Simulation summary

Q: What does PBEsol give for InAl<sub>2</sub>N<sub>3</sub> [I-4m2, No. 119] ((001) in-plane biaxial strain of -1.5%)?
A: The unit cell dimension a is 3.185 angstrom, the unit-cell parameter c is 14.00 angstrom, the volumetric mass density is 4.930 g/cc, the mean nearest-neighbour distance is 1.938 angstrom, the minimum distance from N to its nearest neighbors is 1.898 angstrom and the maximum distance from N to its first-shell neighbors is 2.126 angstrom.

Q: What does PBEsol give for kotulskite (palladium monotelluride) [P6<sub>3</sub>/mmc, No. 194] ((0001) in-plane biaxial strain of +0.75%)?
A: The unit cell dimension a is 4.190 angstrom, the unit-cell parameter c is 5.573 angstrom, the volumetric mass density is 9.171 g/cc, the mean nearest-neighbour distance is 2.789 angstrom, the minimum distance from Te to its nearest neighbors is 2.792 angstrom and the maximum distance from Te to its first-shell neighbors is 2.792 angstrom.
As measured, unstrained PdTe (NiAs type, P63/mmc) has a = 4.13, c = 5.66 Å (composition may deviate from nominal). As measured, unstrained PdTe (kotulskite, nickeline type, P63/mmc) has a density of 9.18 g/cm³.

Task: estimate the PBEsol result for Ta2NbN3 [P-6].
Answer: unit cell dimension a 5.185 angstrom, unit-cell parameter c 2.896 angstrom, volumetric mass density 12.24 g/cc and mean nearest-neighbour distance 2.073 angstrom

Task: estimate the PBEsol result for MgCu2 [Fd-3m].
Answer: unit cell dimension a 6.942 angstrom, volumetric mass density 6.011 g/cc and mean nearest-neighbour distance 2.596 angstrom
In the lab, MgCu2 (Fd-3m) shows a = 7.03 Å (C15 (Cu2Mg type)) and a density of 5.7924 g/cm³ (single crystal, 200 K).

Task: estimate the PBEsol result for MgBe<sub>2</sub>N<sub>2</sub> [P-3m1, No. 164] (under uniaxial strain of -0.5% in the [0001] direction).
Answer: unit cell dimension a 2.951 angstrom, unit-cell parameter c 5.055 angstrom, volumetric mass density 3.063 g/cc, mean nearest-neighbour distance 1.857 angstrom, minimum distance from Be to its nearest neighbors 1.770 angstrom and maximum distance from Be to its first-shell neighbors 1.783 angstrom
Experiment gives unstrained MgBe2N2 (P-3m1) a = 2.955, c = 5.088 Å (diffraction).

Q: What does PBEsol give for c-boron monoarsenide (under uniaxial strain of +2.4% in the [111] direction)?
A: The unit cell dimension a is 4.809 angstrom, the volumetric mass density is 5.123 g/cc, the mean nearest-neighbour distance is 2.074 angstrom, the minimum distance from B to its nearest neighbors is 2.074 angstrom, the maximum distance from B to its first-shell neighbors is 2.107 angstrom and the mean transverse normal strain is -0.237 %.
In experiments on unstrained BAs (zinc blende, F-43m), a = 4.777 Å (single crystal, 300 K, single-crystal XRD). In experiments on unstrained BAs (zincblende, F-43m), the density is 5.22 g/cm³ (300 K).

Task: estimate the PBEsol result for AlH3 [R-3c] (at 15 GPa).
Answer: unit cell dimension a 3.971 angstrom, unit-cell parameter c 11.18 angstrom, volumetric mass density 1.958 g/cc, mean nearest-neighbour distance 1.676 angstrom, minimum distance from H to its nearest neighbors 1.676 angstrom and maximum distance from H to its first-shell neighbors 1.676 angstrom
In the lab, AlH3 (R-3c) at ambient pressure shows a density of 1.48 g/cm³. In the lab, AlH3 (α, R-3c) at ambient pressure shows a = 4.449, c = 11.804 Å.

Task: estimate the PBEsol result for In<sub>2</sub>AlP<sub>3</sub> [Imm2, No. 44].
Answer: unit cell dimension a 4.056 angstrom, cell parameter along the b axis 12.16 angstrom, unit-cell parameter c 5.736 angstrom, volumetric mass density 4.103 g/cc and mean nearest-neighbour distance 2.424 angstrom

Q: What does PBEsol give for cubic barium difluoride [Fm-3m, No. 225]?
A: The unit cell dimension a is 6.166 angstrom, the volumetric mass density is 4.968 g/cc, the mean nearest-neighbour distance is 2.670 angstrom, the minimum distance from Ba to its nearest neighbors is 2.670 angstrom and the maximum distance from Ba to its first-shell neighbors is 2.670 angstrom.
As measured, BaF2 (Fm-3m) has a = 6.184 Å (single crystal) and a density of 4.83 g/cm³ (293 K).

Task: estimate the PBEsol result for rock-salt MgS [Fm-3m] (at 10 GPa).
Answer: unit cell dimension a 5.004 angstrom, volumetric mass density 2.987 g/cc, mean nearest-neighbour distance 2.502 angstrom, minimum distance from Mg to its nearest neighbors 2.502 angstrom, maximum distance from Mg to its first-shell neighbors 2.502 angstrom and volume change -9.752 %
In experiments on MgS (cubic, Fm-3m) at ambient pressure, a = 5.2 Å (298 K) and the density is 2.68 g/cm³ (298 K).

Q: What does r2SCAN give for Cs2NaBiCl6 [Fm-3m]?
A: The unit cell dimension a is 10.86 angstrom, the volumetric mass density is 3.684 g/cc and the mean nearest-neighbour distance is 2.932 angstrom.
As measured, it has a = 10.843 Å (298 K, diffraction).

Q: What does PBEsol give for rock-salt LiCl [Fm-3m]?
A: The unit cell dimension a is 5.073 angstrom, the volumetric mass density is 2.157 g/cc, the mean nearest-neighbour distance is 2.536 angstrom, the minimum distance from Li to its nearest neighbors is 2.536 angstrom and the maximum distance from Li to its first-shell neighbors is 2.536 angstrom.
Experiment gives LiCl (Fm-3m) a = 5.13 Å (cF8) and a density of 2.07 g/cm³ (theoretical density).

Q: What does PBEsol give for beta-Sn [I41/amd] (+4.5% biaxial strain in the (001) plane)?
A: The unit cell dimension a is 6.087 angstrom, the unit-cell parameter c is 3.082 angstrom, the volumetric mass density is 6.904 g/cc, the mean nearest-neighbour distance is 3.082 angstrom, the minimum distance from Sn to its nearest neighbors is 3.082 angstrom and the maximum distance from Sn to its first-shell neighbors is 3.140 angstrom.
In experiments on unstrained Sn (white tin (tetragonal), I41/amd), a = 5.82, c = 3.16 Å and the density is 7.31 g/cm³.

Q: What does PBEsol give for quartz (silicon dioxide) [P3<sub>1</sub>21, No. 152] ((0001) in-plane biaxial strain of +2.4%)?
A: The unit cell dimension a is 5.078 angstrom, the unit-cell parameter c is 5.435 angstrom, the volumetric mass density is 2.466 g/cc, the mean nearest-neighbour distance is 1.622 angstrom, the minimum distance from Si to its nearest neighbors is 1.622 angstrom and the maximum distance from Si to its first-shell neighbors is 1.624 angstrom.
As measured, unstrained SiO2 (quartz (low), P3121) has a density of 2.66 g/cm³ (X-ray density). As measured, unstrained SiO2 (α-quartz, P3121) has a = 4.91, c = 5.371 Å (polycrystal, natural mineral in ore, XRD Rietveld refinement).

Q: What does PBEsol give for CuAl<sub>3</sub> [Pm-3m, No. 221]?
A: The unit cell dimension a is 3.895 angstrom, the volumetric mass density is 4.060 g/cc and the mean nearest-neighbour distance is 2.754 angstrom.

Task: estimate the PBEsol result for AlBNP [P3m1, No. 156] (under uniaxial strain of +0.5% in the [11-20] direction).
Answer: unit cell dimension a 3.156 angstrom, unit-cell parameter c 5.300 angstrom, volumetric mass density 2.997 g/cc, mean nearest-neighbour distance 1.766 angstrom, minimum distance from B to its nearest neighbors 1.594 angstrom and maximum distance from B to its first-shell neighbors 1.594 angstrom

Q: What does PBEsol give for periclase (magnesia)?
A: The unit cell dimension a is 4.215 angstrom, the volumetric mass density is 3.576 g/cc, the mean nearest-neighbour distance is 2.107 angstrom and the mean interatomic distance between magnesium and its 6 nearest neighbouring atoms is 2.107 angstrom.
Experiment gives it a = 4.211 Å (periclase, powder, from sulfate calcined at 1200-1500 C, 30 nm crystallites) and a density of 3.6 g/cm³ (periclase, specific gravity).

Task: estimate the PBEsol result for 3R-ScCuO<sub>2</sub>.
Answer: unit cell dimension a 3.199 angstrom, unit-cell parameter c 16.96 angstrom, volumetric mass density 4.657 g/cc and mean nearest-neighbour distance 1.888 angstrom
As measured, it has a = 3.223, c = 17.071 Å (3-layer polytype, powder X-ray diffraction).

Q: What does PBEsol give for Cu<sub>2</sub>O (dicopper oxide) [Pn-3m, No. 224]?
A: The unit cell dimension a is 4.232 angstrom, the volumetric mass density is 6.272 g/cc, the mean nearest-neighbour distance is 1.832 angstrom and the mean interatomic distance between copper and its 2 nearest neighbouring atoms is 1.832 angstrom.
Experimentally, it has a = 4.27 Å (cuprite) and a density of 6.1 g/cm³ (Cu2O type, 293 K, X-ray density).

Q: What does PBEsol give for zinc-blende aluminium phosphide [F-43m, No. 216] (1 GPa)?
A: The unit cell dimension a is 5.456 angstrom, the volumetric mass density is 2.370 g/cc, the mean nearest-neighbour distance is 2.362 angstrom, the minimum distance from Al to its nearest neighbors is 2.362 angstrom, the maximum distance from Al to its first-shell neighbors is 2.362 angstrom and the volume change is -1.117 %.
In experiments on AlP (cubic, F-43m) at ambient pressure, the density is 2.4 g/cm³ (300 K). In experiments on AlP (sphalerite, F-43m) at ambient pressure, a = 5.451 Å (298 K).

Q: What does r2SCAN give for Ge<sub>2</sub>SiC [P-4m2, No. 115]?
A: The unit cell dimension a is 3.570 angstrom, the unit-cell parameter c is 5.146 angstrom, the volumetric mass density is 4.693 g/cc, the mean nearest-neighbour distance is 2.149 angstrom, the minimum distance from Si to its nearest neighbors is 2.320 angstrom and the maximum distance from Si to its first-shell neighbors is 2.320 angstrom.

Q: What does r2SCAN give for InGa<sub>2</sub>PAs<sub>2</sub> [I-4m2, No. 119]?
A: The unit cell dimension a is 4.045 angstrom, the unit-cell parameter c is 17.34 angstrom, the volumetric mass density is 5.090 g/cc and the mean nearest-neighbour distance is 2.457 angstrom.

Q: What does r2SCAN give for CABB double perovskite?
A: The unit cell dimension a is 11.34 angstrom, the volumetric mass density is 4.838 g/cc and the mean nearest-neighbour distance is 3.057 angstrom.
Measurements on it find a = 11.271 Å (double perovskite).

Q: What does r2SCAN give for ordered Sn<sub>0.25</sub>Si<sub>0.75</sub> [P3m1, No. 156] ((0001) in-plane biaxial strain of -2.4%)?
A: The unit cell dimension a is 3.928 angstrom, the unit-cell parameter c is 6.745 angstrom, the volumetric mass density is 3.739 g/cc, the mean nearest-neighbour distance is 2.398 angstrom, the minimum distance from Sn to its nearest neighbors is 2.499 angstrom and the maximum distance from Sn to its first-shell neighbors is 2.596 angstrom.

Q: What does PBEsol give for delafossite PtCoO<sub>2</sub>?
A: The unit cell dimension a is 2.811 angstrom, the unit-cell parameter c is 17.69 angstrom, the volumetric mass density is 11.77 g/cc, the mean nearest-neighbour distance is 1.912 angstrom, the minimum distance from Pt to its nearest neighbors is 1.986 angstrom and the maximum distance from Pt to its first-shell neighbors is 1.986 angstrom.
Experimentally, it has a = 2.82, c = 17.8 Å (delafossite).

Q: What does PBEsol give for fcc copper (3 GPa)?
A: The unit cell dimension a is 3.544 angstrom, the volumetric mass density is 9.482 g/cc, the mean nearest-neighbour distance is 2.506 angstrom, the minimum distance from Cu to its nearest neighbors is 2.506 angstrom, the maximum distance from Cu to its first-shell neighbors is 2.506 angstrom and the volume change is -1.689 %.
As measured, Cu (Fm-3m) at ambient pressure has a = 3.615 Å (polycrystal, electropolished, commercial-purity copper M1, X-ray diffraction). As measured, Cu (fc cubic, Fm-3m) at ambient pressure has a density of 8.96 g/cm³ (293 K).

Task: estimate the PBEsol result for BaAu<sub>2</sub> [P6/mmm, No. 191].
Answer: unit cell dimension a 4.777 angstrom, unit-cell parameter c 4.128 angstrom, volumetric mass density 10.81 g/cc, mean nearest-neighbour distance 2.987 angstrom, minimum distance from Au to its nearest neighbors 2.758 angstrom and maximum distance from Au to its first-shell neighbors 2.758 angstrom
Experiment gives BaAu2 (P6/mmm) a = 4.804, c = 4.119 Å.

Q: What does PBEsol give for InI [Cmcm] (at 4 GPa)?
A: The unit cell dimension a is 4.568 angstrom, the cell parameter along the b axis is 11.94 angstrom, the unit-cell parameter c is 4.461 angstrom, the volumetric mass density is 6.597 g/cc, the mean nearest-neighbour distance is 3.117 angstrom and the minimum distance from I to its nearest neighbors is 3.117 angstrom.
Experiment gives InI (Cmcm) a = 4.75, b = 12.76, c = 4.91 Å (diffraction, on the paper's own axes). Experiment gives InI (Cmcm) at ambient pressure a density of 5.32 g/cm³.

Q: What does r2SCAN give for NaCl-type cuprous bromide?
A: The unit cell dimension a is 5.350 angstrom, the volumetric mass density is 6.221 g/cc, the mean nearest-neighbour distance is 2.675 angstrom and the mean interatomic distance between copper and its 6 nearest neighbouring atoms is 2.675 angstrom.
Measurements on CuBr (γ, F-43m) find a density of 5.132 g/cm³ (289 K, pycnometry).

Q: What does PBEsol give for α-Zr<sub>2</sub>N<sub>2</sub>S ((0001) in-plane biaxial strain of +2%)?
A: The unit cell dimension a is 3.665 angstrom, the unit-cell parameter c is 6.272 angstrom, the volumetric mass density is 5.520 g/cc, the mean nearest-neighbour distance is 2.270 angstrom, the minimum distance from N to its nearest neighbors is 2.133 angstrom and the maximum distance from N to its first-shell neighbors is 2.158 angstrom.
When unstrained Zr2N2S (P-3m1) is measured, a = 3.605, c = 6.412 Å (diffraction).

Task: estimate the r2SCAN result for ordered Sn<sub>0.5</sub>Ge<sub>0.25</sub>Si<sub>0.25</sub> [P-4m2, No. 115] ((001) in-plane biaxial strain of +2.4%).
Answer: unit cell dimension a 4.397 angstrom, unit-cell parameter c 5.941 angstrom, volumetric mass density 4.889 g/cc, mean nearest-neighbour distance 2.646 angstrom, minimum distance from Si to its nearest neighbors 2.639 angstrom and maximum distance from Si to its first-shell neighbors 2.639 angstrom

Q: What does PBEsol give for CrB-type nickel monoboride ((001) in-plane biaxial strain of +1%)?
A: The unit cell dimension a is 2.923 angstrom, the cell parameter along the b axis is 7.375 angstrom, the unit-cell parameter c is 2.940 angstrom, the volumetric mass density is 7.284 g/cc, the mean nearest-neighbour distance is 1.942 angstrom and the minimum distance from Ni to its nearest neighbors is 2.102 angstrom.
As measured, NiB (Cmcm) has a = 2.925, b = 7.396, c = 2.966 Å (diffraction, on the paper's own axes). As measured, unstrained NiB (orthorhombic, Cmcm) has a density of 7.17 g/cm³ (theoretical density).